DFT results

With DFT-r2SCAN, we obtain for CsCl-type RuAl (-2% (001) biaxial strain) a D(E) averaged from about 0.2 eV below to about 0.2 eV above E_F of 0.715 states/eV per atom, a mean Fermi velocity ⟨v_F⟩ of 6.003 10⁵ m/s, a polarization-averaged intraband plasma energy of 8.195 eV, an intraband plasma frequency ω_p (E ∥ ab) of 8.169 eV, a bare c-axis plasma frequency ω_p,c of 8.247 eV and a ρ_0λ averaged over transport directions of 5.481 10⁻¹⁶ Ω m².
Calculations on trigonal B₂NP (P3m1) (4.5 GPa) with GFN1-xTB (tight binding) yield a mean atomic volume of 8.8 Å3/atom.
Calculations on cubic AuAgIn (F4̄3m) with DFT-PBE yield a D(E) averaged from about 0.2 eV below to about 0.2 eV above E_F of 0.400 states/eV per atom and a mean Fermi velocity ⟨v_F⟩ of 10.94 10⁵ m/s.
With PET-OMat-S (machine-learned potential), we obtain for tetragonal IrPdSi₂ (P4/mmm) (remark: without LO-TO splitting) an ω_max(Γ) of 352 cm^-1.
With HSE06@PBE, we obtain for trigonal CaZn₂P₂ (P3̄m1) (uniaxial strain ε = -3% along [0001]) a calculated lowest direct bandgap of 1.579 eV.
Calculations on antifluorite Na2Se (Fm-3m) (-2% biaxial strain in the (110) plane) with PET-OMat-S (machine-learned potential) yield an energy relative to the unstrained structure of 2.927 meV atom⁻¹ and an average in-plane stress (tensile positive) of -0.920 GPa.
Experimentally, unstrained InP (F-43m) has a hole mass of 0.64 m_e (density-of-states). With vdW-DF-C09, we obtain for zinc-blende InP (F-43m) (+0.75% biaxial strain in the (001) plane) a m_h* (harmonic average over directions) of 0.089 m_0, an energy relative to the unstrained structure of 0.773 meV atom⁻¹ and an average in-plane stress (tensile positive) of 0.622 GPa.
In the lab, Ag (Fm-3m) shows a band gap of 0 eV (a metal, no gap). With PBE+D3(BJ), we obtain for face-centered cubic Ag a calculated band-gap energy of 0.00 eV.
Calculations on hexagonal close-packed Ti (-2.4% (0001) biaxial strain) with DFT-PBEsol (remark: without LO-TO splitting) yield an ω_max(Γ) of 207 cm^-1.
Measurements on GaF3 (R-3c) find a volume of 11.77 Å³/atom (293 K, diffraction). With PET-OMat-S (machine-learned potential), we obtain for rhombohedral GaF₃ (R3̄c) a mean atomic volume of 12.5 Å3/atom.
Calculations on ScAl2N3 (P3m1) (+3% uniaxial strain along [0001]) with PBE0 yield a calculated lowest direct bandgap of 5.047 eV.
Experiment gives Na (Im-3m) at ambient pressure a volume of 39.49 Å³/atom (293 K, diffraction). Calculations on body-centered cubic Na (4 GPa) with PW91 yield a mean atomic volume of 27.2 Å3/atom.
With DFT-PBEsol, we obtain for rhombohedral ordered Sc₀.₅Al₀.₅N (R3m) (uniaxial strain ε = -0.5% along [11̄00]) a polycrystalline P-wave velocity of 8.471 km s⁻¹, a polycrystalline transverse sound velocity of 4.068 km s⁻¹ and a Debye temperature from elastic constants of 589.9 K.
With DFT-PBEsol, we obtain for hexagonal VNbC₂ (P6̄m2) a D(E) averaged from about 0.2 eV below to about 0.2 eV above E_F of 0.579 states/eV per atom, a mean Fermi velocity ⟨v_F⟩ of 4.463 10⁵ m/s, a polarization-averaged intraband plasma energy of 5.412 eV, an intraband plasma frequency ω_p (E ∥ ab) of 4.680 eV, a bare c-axis plasma frequency ω_p,c of 6.636 eV and a ρ_0λ averaged over transport directions of 8.225 10⁻¹⁶ Ω m².
Calculations on tetragonal AlNiBN (P4/nmm) with DFT-r2SCAN yield a mean atomic volume of 9.3 Å3/atom.
In experiments on Ni3Si (Pm-3m) at ambient pressure, the density is 7.87 g/cm³. In experiments on Ni3Si (Pm-3m) at ambient pressure, a = 3.506 Å. With DFT-PBEsol, we obtain for Ni3Si (Pm-3m) (at 3 GPa) an a of 3.447 angstrom, a density ρ of 8.277 g/cm³, an average nearest-neighbor distance of 2.437 angstrom, a shortest center-to-vertex distance in the Ni coordination polyhedron of 2.437 angstrom, a first-shell Ni bond distance (max.) of 2.437 angstrom and a volume change of -1.208 %.
With DFT-PBEsol, we obtain for tetragonal TiTaAl₂ (P4/mmm) a mean atomic volume of 16.1 Å3/atom.
With DFT-PBEsol, we obtain for AuCu3-type ScPd₃ a bulk modulus of 169 GPa.
With DFT-PBEsol, we obtain for orthorhombic ordered Sc₀.₂₅Ga₀.₅In₀.₂₅N (Cmmm) a mean atomic volume of 10.8 Å3/atom.
In the lab, unstrained CdSe (zincblende, F-43m) shows a band gap of 1.7 eV (300 K). Calculations on zinc-blende CdSe (+2.4% (111) biaxial strain) with GW (G0W0 from PBE) yield a calculated lowest direct bandgap of 1.044 eV.
Calculations on trigonal ordered Ge₀.₂₅Si₀.₇₅ (P3m1) (-1.6% (0001) biaxial strain) with GFN1-xTB (tight binding) (remark: doubtful) yield a conduction-band effective mass of 0.35 m_0.
Calculations on cubic AuGa₂ (Fm3̄m) (-1.5% (001) biaxial strain) with DFT-PBEsol yield a bulk resistivity × MFP, basal plane of 11.05 10⁻¹⁶ Ω m², a (ρλ)_c of 9.622 10⁻¹⁶ Ω m² and an average in-plane stress (tensile positive) of -1.226 GPa.
Calculations on CoCuAl3 (P3m1) with DFT-PBEsol yield an a of 4.040 angstrom, a lattice parameter c of 4.894 angstrom, a density ρ of 4.883 g/cm³ and an average nearest-neighbor distance of 2.410 angstrom.
With MACE-MPA-0 (machine-learned potential), we obtain for tetragonal TiWRuIr (P4mm) a C44 of 109.2 GPa, a ν_H of 0.381, a polycrystalline P-wave velocity of 4.484 km s⁻¹, a polycrystalline transverse sound velocity of 1.969 km s⁻¹ and a Debye temperature from elastic constants of 268.3 K.